With r²SCAN, we obtain for SrTiOsO6 in C2 a splitting between spin-up and spin-down bands averaged over the top 1 eV of filled states of 0.026 eV and a mean spin splitting ⟨ΔEs⟩ of the empty bands (lowest 1 eV) of 0.025 eV.

With r²SCAN, we obtain for Fe2AuAl in P4mm a Vzz(Au) of -13.6 ×10²¹ V/m², an electric field gradient asymmetry η at the gold nucleus of 0.00, a magnitude of e²qQ/h at the Au site of 179 MHz and a highest nuclear quadrupole resonance frequency of gold of 89.7 MHz.

Calculations on FeCoPt3 in P2_1/m with r²SCAN yield an electric field gradient asymmetry η at the iron nucleus of 0.94.

With HSE06, we obtain for KMgMnBr6 in P-31c a magnitude of the largest Br magnetic moment within atomic spheres of 0.13 μB.

Calculations on the TaN/GaAs(001) metal-semiconductor junction with r²SCAN yield an interface energy of 0.94 J m-2.

Calculations on Y2CrMnSi2C in Cm with r2SCAN with spin–orbit coupling yield an orbital magnetic moment of chromium with spins along [0.01 0 1] of -0.015 μB, an orbital magnetic moment of manganese with spins along [0.01 0 1] of 0.010 μB and a Mn orbital magnetic moment (spin quantization axis along b) of 0.010 μB.

With r²SCAN, we obtain for recoil-free γ-ray resonance absorption by gold-197 in Pt9AuSn2 in P4/mmm a quadrupole splitting ΔEQ of Au of 0.07 mm/s.

With r²SCAN, we obtain for Ba2AuAl6Si4 in R-3m a Vzz(Au) of -5.92 ×10²¹ V/m² and an electric field gradient asymmetry η at the gold nucleus of 0.00.

With r2SCAN with hybrid band edges, we obtain for amorphous Ti0.9Si0.1O2 on monolayer WSe2 (remark: a learned potential made the glass; this method failed its lab check) a conduction-band offset ΔEc (insulator relative to the semiconductor) of -0.214 eV.

With r2SCAN with spin–orbit coupling, we obtain for Ba2ScOsO6 in Fm-3m a magnetocrystalline anisotropy constant of 2.85 MJ/m³ and a MAE of 2.4 meV per magnetic atom.

With r2SCAN+rVV10, we obtain for Ba2GaBi5 in I4mm a ratio of bulk to shear moduli (K/G) of 2.49.

Calculations on LaOsGeSi in P2_1/m with r²SCAN yield a magnitude of e²qQ/h at the Os site of 218 MHz and a highest nuclear quadrupole resonance frequency of osmium of 116 MHz.

Calculations on Cu2Ga2Te3S in C2 with r2SCAN+rVV10 and r2SCAN yield a m_pol (holes) of 0.36 m0.

With r²SCAN, we obtain for recoil-free γ-ray resonance absorption by iridium-193 in Sr3Fe2IrO9 in P-3m1 a quadrupole splitting ΔEQ of Ir of 0.13 mm/s, a Vzz(Ir) of 0.82 ×10²¹ V/m² and an electric field gradient asymmetry η at the iridium nucleus of 0.00.

Calculations on Y2SnN in R-3m with r²SCAN yield a T_vis of a 10 nm film of 31 %.

With G₀W₀@PBE, we obtain for K3Cu3Th2S7 in Cmcm (at the r2SCAN geometry) a calculated band gap of 2.73 eV. As measured, K3Cu3Th2S7 (Cmcm) has an optical gap of 2.49 eV (at an unstated temperature, by optical spectroscopy).